Simulation summary

Crystal	Symmetry	System	measured	Method	Remark	Result
Cd4MgSe5	R3m	-	-	N12-SX	-	theoretical direct band gap 1.778 eV
AuAgBa2O4	C2/m	+2.25% shear strain between [100] and [001]	-	LAK	-	theoretical direct band gap 1.443 eV
AlGaNP	Pmn21	-	-	MN12-SX	-	theoretical direct band gap 0.569 eV
CsH2N	Cm	-	-	DFT-r2SCAN	-	theoretical direct band gap 2.462 eV
RbP3	I4/mcm	-	-	DFT-HSE06	-	theoretical direct band gap 1.962 eV
MgHgSe2	Pmc21	+1.2% biaxial strain in the (001) plane	-	r²SCAN0	-	theoretical direct band gap 2.433 eV
double perovskite ScBa2SbO6	-	-	band gap 4.2 eV (powder, diffuse reflectance)	SCAN	-	theoretical direct band gap 4.134 eV
Al3GaInAs5	R3m	on the lattice of InGaAl3P5	-	DFT-r2SCAN	-	theoretical direct band gap 1.341 eV
VRuP	F-43m	on the lattice of VRuAs	-	DFT-HSE06	-	theoretical direct band gap 1.930 eV
KHCl2	C2/c	-	-	DFT-PBEsol	-	theoretical direct band gap 5.631 eV
LiICl2	P63/mmc	-	-	DFT-HSE06	-	theoretical direct band gap 1.924 eV
RuCs2O2Cl4	I4/mmm	-	-	GW (G0W0@r²SCAN)	-	theoretical direct band gap 4.342 eV
Co4V4SiGe3	P-43m	at 16 GPa	-	evGW0@PBEsol	-	theoretical direct band gap 1.455 eV
BeRb2Cs2AsP	R3m	+2.25% biaxial strain in the (0001) plane, other dimensions held	-	DFT-HSE06	-	theoretical direct band gap 1.496 eV
Zn3MgO4	P-43m	-	Zn3MgO4 (alloy, P63mc): band gap 3.83 eV (film, optical absorption)	r²SCANh	-	theoretical direct band gap 2.732 eV
MgV2O6 (magnesium metavanadate)	C2/m	-3.6% uniaxial strain along [100]	-	DFT-HSE06	doubtful: a label or description may not fit the structure that was computed	theoretical direct band gap 4.302 eV
BiIrSe	P213	on the lattice of IrBiS	-	DFT-HSE06	-	theoretical direct band gap 1.710 eV
Pb2SnSeS2	C2/c	-	-	DFT-HSE06	-	theoretical direct band gap 0.396 eV
PbSn2SiO8	Imm2	on the lattice of Sn2GeSiO8	-	GW (G0W0@r²SCAN)	-	theoretical direct band gap 3.329 eV
GaAgSe2O8	C2/m	-	-	DFT-HSE06	-	theoretical direct band gap 3.399 eV
AlGa5Sb6	P31m	-	-	DFT-HSE06	-	theoretical direct band gap 0.756 eV; harmonic average of the effective mass of holes over crystal directions 0.120 m0
geikielite (magnesium titanate)	-	+2% biaxial strain in the (11-20) plane	unstrained MgTiO3 (geikielite, R-3): band gap 3.7 eV	DFT-HSE06	-	theoretical direct band gap 5.190 eV
Rb3SO4F	P-43m	-	-	DFT (LDA)	-	theoretical direct band gap 4.298 eV
chalcopyrite silver aluminum telluride	-	-	band gap 2.3 eV	DFT-r2SCAN	-	theoretical direct band gap 1.681 eV
Ga4Sb3P	P-43m	-	-	HISS	-	theoretical direct band gap 1.227 eV
BiCu2CsCl6	R-3	-1% uniaxial strain along [0001]	-	DFT-HSE06	-	theoretical direct band gap 3.532 eV
Ga5P2As2Sb	Imm2	on the lattice of Al5P2As2Sb	-	B3LYP	-	theoretical direct band gap 1.456 eV
La3KCs2Te6	C2/m	-	-	DFT-HSE06	-	theoretical direct band gap 2.599 eV
Ga2Sc2BN5	Imm2	-	-	DD-RSH-CAM	-	theoretical direct band gap 3.488 eV
Ga2AgLiS4	I-42m	+2.4% biaxial strain in the (001) plane, other dimensions held	-	GW (G0W0@r²SCAN)	-	theoretical direct band gap 2.698 eV
IrCsS2	R3m	-	-	DFT-PBEsol	-	theoretical direct band gap 1.385 eV
V2O5 (vanadium pentoxide)	Fdd2	-	V2O5 (Pmmn): smallest direct gap 2.3 eV (powder, diffuse reflectance)	optB88-vdW	-	theoretical direct band gap 2.863 eV